Simulation summary

Compound & Space group & Case & Theory & Remark & Electron affinity (EA) [eV] & expt. \\
\hline
wurtzite indium(III) phosphide & P6$_{3}$mc & (10$\bar{1}$0) facet, t$_{film}$ = 7.1 Å & DFT (LDA) & - & 4.2 & InP (zincblende, F-43m): electron affinity 4.38 eV \\
GaAlPSb & - & film with its surfaces parallel to the (11$\bar{2}$0) planes, ca. 8 Å thick, in the ordered crystal's own setting & DFT-r2SCAN & - & 3.8 & - \\
SnS$_{2}$ (tin(IV) sulfide) & - & neutral S on the Sn site ($\mathrm{S_{Sn}}$) in a sheet, 36-site supercell & DFT-PBE & - & 5.5 & - \\
alpha-lithium aluminum oxide & - & (11$\bar{2}$0) facet, t$_{film}$ = 4.2 Å & DFT-r2SCAN & - & 2.4 & - \\
zinc-blende ZnTe & - & (110) facet, t$_{film}$ = 6.4 Å & DFT-HSE06 & - & 3.5 & ZnTe (F-43m): electron affinity 3.5 eV (approximate value) \\
In$_{3}$AlGa$_{2}$Se$_{6}$ & - & nanosheet & DFT (LDA) & doubtful & 4.9 & - \\
C (carbon) & Fd$\bar{3}$m & (110) facet, d$_{slab}$ = 3.8 Å, hydrogen termination & DFT-r2SCAN & - & 0.7 & - \\
1T-PtSe2 & P-3m1 & sheet, 2 layers & vdW-DF-C09 & - & 4.8 & - \\